DFT results

formula, space group, case, theory, remark, result, experiment
CaZn5, P6/mmm, -, DFT (PBE), -, volume 17.9 Å³/atom, -
zincblende GaP, -, "(110) slab, 21.1 Å thin film", DFT (r2SCAN), -, surface energy 0.92 J/m2, "surface energy = 1.5 J/m² (single crystal, (110) face, indentation bend fracture)"
2H ε-GaSe, -, "nanosheet, 1 monolayer", DFT (r2SCAN), -, calculated smallest direct gap 2.597 eV, "bulk GaSe (P-6m2): smallest direct gap = 2.13 eV (10 K, quoted from Cingolani 1988)"
ordered In2Te2.5S0.5, Cm, "neutral missing tellurium atom (site 2 of 3), 30 atoms per supercell", DFT (PBEsol), -, calculated widest gap near the Fermi level 0.556 eV; calculated gap between filled and empty levels 0.556 eV, -
HgZnSnSeS3, P1, -, hybrid DFT (HSE06), -, calculated band gap 2.07 eV, -
ordered In0.8Al0.2P0.6As0.4, Cm, "(010) slab, 4.2 Å thin film", HSE06@PBE, -, calculated smallest direct gap 2.351 eV, -
ordered Mg0.5Cd0.5Se0.25S0.75, Cm, -, DFT (PBEsol), -, mean electronic relative permittivity 5.252; long-wavelength refractive index (mean over directions) 2.292, -
ordered W0.5Mo0.5Si2, Cmmm, "(100) slab, 4.6 Å thin film", DFT (PBEsol), -, density of states within about 0.2 eV of the Fermi level 0.743 states/eV per atom, -
TiVSi2, Pmmm, -, LAK, -, density of states within about 0.4 eV of the Fermi level 0.610 states/eV per atom, -
ordered Ge0.25Si0.75, P3m1, "silicon-site phosphorus (next to 1 Ge and 3 Si), 1 of 27 replaced", RPBE, doubtful, substitution energy 0.38 eV, -
ZnGaAlO4, Imma, "zinc-site lithium, 1 of 4 replaced", DFT (r2SCAN), -, substitution energy 1.48 eV, -
Si2CGe, Pmn2_1, "(110) slab, 9.2 Å thin film", DFT (PBEsol), -, density of states within about 0.2 eV of the Fermi level 0.235 states/eV per atom, -
Ag, Fm-3m, -, DFT (PBE), -, lattice constant a 4.147 Å; density 10.04 g/cm³; mean distance to the nearest neighbour 2.933 Å; shortest distance between two atoms 2.933 Å, "a = 4.086 Å (fcc), density = 10.5 g/cm³ (pure)"
zincblende Si0.5Ge0.5, -, "(110) slab, H-terminated 15.8 Å slab", DFT (r2SCAN), -, electron affinity 3.46 eV, -
Sr2NCl, R-3m, "nitrogen-site carbon, 1 of 7 replaced", HSE06@PBE, doubtful, calculated widest gap near the Fermi level 1.384 eV, -
FeNi, P-6m2, "(11-20) slab, 7.6 Å thin film", vdW-DF-C09, -, work function 4.02 eV, -